Calculated properties

HSE06 hybrid DFT run on SrFeIrO5 (space group No. 2) finished: theoretical E_gap = 1.43 eV
r²SCAN+U run on K2CoO2 (space group No. 14) finished: theoretical E_gap = 2.68 eV
HSE06 hybrid DFT run on Bi2GeSe4 (space group R-3m) finished: theoretical E_gap = 0.86 eV
HSE06 hybrid DFT run on Zn2NCl (space group I-42d) finished: theoretical E_gap = 3.17 eV [experiment: Zn2NCl (Pna21): band gap 3.21 eV]
HSE06 hybrid DFT run on C11H11N3O (space group P-1) finished: theoretical E_gap = 4.56 eV
HSE06 hybrid DFT run on C12H26N8O10Pt (space group P-1) finished: theoretical E_gap = 4.20 eV
r2SCAN meta-GGA run on BaNi3As3 (space group No. 223) finished: theoretical E_gap = 0.00 eV
r2SCAN meta-GGA run on Ti2Mo4Si5 (space group Ibam) finished: theoretical E_gap = 0.00 eV
HSE06 hybrid DFT run on Cs2TlScF6 (space group No. 225) finished: theoretical E_gap = 6.29 eV
r²SCAN+rVV10 run on CsHoS2 (space group R-3m) (remark: 4f levels left out) finished: theoretical E_gap = 2.40 eV
HSE06 hybrid DFT run on TlInCr2O8 (space group C2/m) finished: theoretical E_gap = 3.41 eV
r²SCAN+rVV10 run on C18H20CuN2O4 (space group No. 2) finished: theoretical E_gap = 1.55 eV
r2SCAN meta-GGA run on BaIn(BO3)F2 (space group P63/m) finished: theoretical E_gap = 4.42 eV
r2SCAN meta-GGA run on HfOsGe (space group No. 189) finished: theoretical E_gap = 0.00 eV
HSE06 hybrid DFT run on KSr3Br7 (space group No. 63) finished: theoretical E_gap = 4.96 eV
r2SCAN meta-GGA run on Rb2NaZnF6 (space group No. 225) finished: theoretical E_gap = 0.00 eV
HSE06 hybrid DFT run on (CO2)(Cl2) (space group No. 12) finished: theoretical E_gap = 4.59 eV
HSE06 hybrid DFT run on Sr8PdRh3O16 (space group I-4) finished: theoretical E_gap = 1.20 eV
r2SCAN meta-GGA run on Tb3ReO7 (space group No. 38) (remark: 4f levels left out) finished: theoretical E_gap = 0.46 eV
r²SCAN+rVV10 run on Cs3U3SnS8 (space group No. 166) finished: theoretical E_gap = 0.00 eV
HSE06 hybrid DFT run on InPO4·H2O (space group No. 2) finished: theoretical E_gap = 5.53 eV
r2SCAN meta-GGA run on Rb2GaNp3O12 (space group No. 166) finished: theoretical E_gap = 0.00 eV
r2SCAN meta-GGA run on MgNi4Ge6 (space group No. 121) finished: theoretical E_gap = 0.00 eV
r²SCAN+rVV10 run on CaLa3Bi4 (space group Pm-3m) finished: theoretical E_gap = 0.00 eV
GW (G0W0@r²SCAN) run on Ag2MgGeS4 (space group No. 82) finished: theoretical E_gap = 2.64 eV
HSE06 hybrid DFT run on Cm6TeO12 (space group No. 148) finished: theoretical E_gap = 3.09 eV
r²SCAN+rVV10 run on Rb3Ac2PuTe6 (space group No. 12) finished: theoretical E_gap = 0.91 eV
HSE06 hybrid DFT run on Fe2InCl8 (space group No. 8) finished: theoretical E_gap = 1.18 eV
HSE06 hybrid DFT run on ThS2 (thorium disulfide) (space group No. 225) finished: theoretical E_gap = 3.34 eV
HSE06 hybrid DFT run on Ag2MgCoF6 (space group P21/c) finished: theoretical E_gap = 3.24 eV
r2SCAN meta-GGA run on La2ScAgO (space group P4/mmm) finished: theoretical E_gap = 0.00 eV
HSE06 hybrid DFT run on ReOF3 (space group No. 136) finished: theoretical E_gap = 0.00 eV